formula	symmetry	theory	average volume per atom [A^3/atom]	measured
BaPb2F6	P-62m, No. 189	PBE0	16.6	-
K3Fe2O8	R-3m, No. 166	r²SCAN	15.3	-
Hf4Rh3B3	Pm-3m, No. 221	r²SCAN	14.8	-
copper(I) ferrite (CuFeO2)	I-4m2, No. 119	r²SCAN	13.9	CuFeO2 (R-3m): volume = 11.41 Å³/atom (diffraction)
Nb6Co4Al3	C2/m, No. 12	r²SCAN	14.8	-
BaMg2FeH6	P-3m1	r²SCAN	12.3	-
NaAuS	Cmme, No. 67	r2SCAN+rVV10	23.1	-
orthorhombic potassium sulfocyanate	-	r²SCAN	21.0	volume = 20.93 Å³/atom (diffraction)
Cu3BrCl2	P4_2/mmc, No. 131	r2SCAN+rVV10	25.0	-
Cs2CdPtCl6	I4/mmm, No. 139	r²SCAN	30.0	-
rubidium hexafluorobismuthate (RbBiF6)	R-3, No. 148	r2SCAN+rVV10	15.9	volume = 16.93 Å³/atom (diffraction)
Rb2Os2Mo6O27	P-1, No. 2	r2SCAN+U	18.1	-
Mn4NBr5	I4_1/a, No. 88	r2SCAN+U+rVV10	25.7	-
TiNb2Ni4Pt3	Cm, No. 8	GGA-PBE	14.2	-
KMgAs	P4/nmm, No. 129	r2SCAN+rVV10	26.4	-
TlAgF3	I4/mcm, No. 140	r²SCAN	16.5	-